{"formula": "Ag3AsO4", "sg": "P-43n, No. 218", "case": "(110) surface", "xc": "r²SCAN", "ionisation energy [eV]": 5.6}
{"formula": "CsOH", "sg": "Cmc21, No. 36", "case": "(010) surface", "xc": "r²SCAN", "ionisation energy [eV]": 3.9}
{"formula": "In2TlF7", "sg": "Cmmm, No. 65", "case": "(110) surface", "xc": "r2SCAN+rVV10", "ionisation energy [eV]": 7.8}
{"formula": "AlLiP2Se6", "sg": "P-31c, No. 163", "case": "(0001) surface", "xc": "r²SCAN", "ionisation energy [eV]": 6.2}
{"formula": "Rh2Sr3O9", "sg": "R-3c, No. 167", "case": "(01-12) surface", "xc": "r²SCAN", "ionisation energy [eV]": 6.3}
{"formula": "WOS", "sg": "R3m", "case": "(11-20) surface", "xc": "r2SCAN+D4", "ionisation energy [eV]": 4.9}
{"formula": "Li2MgCl4", "sg": "Fd-3m", "case": "(100) surface", "xc": "r²SCAN", "ionisation energy [eV]": 8.2}
{"formula": "GaS", "sg": "C2/m, No. 12", "case": "(20-1) surface", "xc": "r2SCAN+rVV10", "ionisation energy [eV]": 6.1, "lab value": "GaS (P63/mmc): ionisation energy 6.5 eV"}
{"formula": "RuBiS", "sg": "P21/c, No. 14", "case": "(010) surface", "xc": "r²SCAN", "ionisation energy [eV]": 4.5}
{"formula": "GaB4As5", "sg": "I-4, No. 82", "case": "(120) surface", "xc": "r2SCAN+rVV10", "ionisation energy [eV]": 5.3}
{"formula": "ZnSi3C2N2", "sg": "Pmn21, No. 31", "case": "(010) surface", "xc": "r²SCAN", "ionisation energy [eV]": 4.4}
{"formula": "Na2Sr4O10", "sg": "C2/c, No. 15", "case": "(100) surface", "xc": "r²SCAN", "ionisation energy [eV]": 3.1}
{"formula": "ZrOSe", "sg": "P4/nmm, No. 129", "case": "(001) surface", "xc": "r²SCAN", "ionisation energy [eV]": 6.5}
{"formula": "As4S3", "sg": "Pnma", "case": "(011) surface", "xc": "r2SCAN+rVV10", "ionisation energy [eV]": 5.9}
{"formula": "BAs", "sg": "P63mc, No. 186", "case": "(11-20) surface", "xc": "r2SCAN+rVV10", "ionisation energy [eV]": 5.4}
{"formula": "TlBaBiTeO6", "sg": "F-43m", "case": "(110) surface", "xc": "r2SCAN+rVV10", "ionisation energy [eV]": 5.5}
{"formula": "BeSiAs2", "sg": "Pna21, No. 33", "case": "(120) surface", "xc": "r²SCAN", "ionisation energy [eV]": 5.2}
{"formula": "TaCu3Se2S2", "sg": "F-43m, No. 216", "case": "(100) surface", "xc": "r²SCAN", "ionisation energy [eV]": 4.8}
{"formula": "MgGa2GeN4", "sg": "Pmn21", "case": "(110) surface", "xc": "r²SCAN", "ionisation energy [eV]": 5.3}
{"formula": "π-SnSe", "sg": "P213, No. 198", "case": "(110) surface", "xc": "r2SCAN+rVV10", "ionisation energy [eV]": 5.0, "lab value": "SnSe (orthorhombic (GeS-type, Pnma)): ionisation energy 4.92 eV ((100) face, XPS secondary cut-off)"}
{"formula": "BiCuI4", "sg": "P4122", "case": "(110) surface", "xc": "r²SCAN", "ionisation energy [eV]": 5.8}
{"formula": "Ba3Ge2S2", "sg": "P2/c, No. 13", "case": "(101) surface", "xc": "r²SCAN", "ionisation energy [eV]": 2.8}
{"formula": "Ga4CdO7", "sg": "C2/c, No. 15", "case": "(31-1) surface", "xc": "r²SCAN", "ionisation energy [eV]": 6.6}
{"formula": "Zn4CdO5", "sg": "Pna21, No. 33", "case": "(100) surface", "xc": "r²SCAN", "ionisation energy [eV]": 5.7}
{"formula": "MgZnO2", "sg": "Cmmm", "case": "(110) surface", "xc": "r²SCAN", "ionisation energy [eV]": 6.4}
{"formula": "Rh2Ni9O12", "sg": "C2/m, No. 12", "case": "(11-2) surface", "xc": "r2SCAN+U", "ionisation energy [eV]": 5.1}
{"formula": "inverse perovskite Ba3GeO", "sg": "Pnma, No. 62", "case": "(100) surface", "xc": "r²SCAN", "ionisation energy [eV]": 1.7}
{"formula": "6H-AlN", "sg": "P63mc, No. 186", "case": "(11-20) surface", "xc": "r²SCAN", "ionisation energy [eV]": 5.8}
{"formula": "AlGaP2", "sg": "Pmc21, No. 26", "case": "(010) surface", "xc": "r²SCAN", "ionisation energy [eV]": 5.7}
{"formula": "ZrSm2PbO7", "sg": "Imma, No. 74", "case": "(100) surface", "xc": "r²SCAN", "remark": "4f levels left out", "ionisation energy [eV]": 5.8}
{"formula": "Cs4ZnSe3", "sg": "P21/m", "case": "(001) surface", "xc": "r2SCAN+rVV10", "ionisation energy [eV]": 2.7}
{"formula": "K2Zr2SnO7", "sg": "Pnma", "case": "(001) surface", "xc": "r²SCAN", "ionisation energy [eV]": 5.5}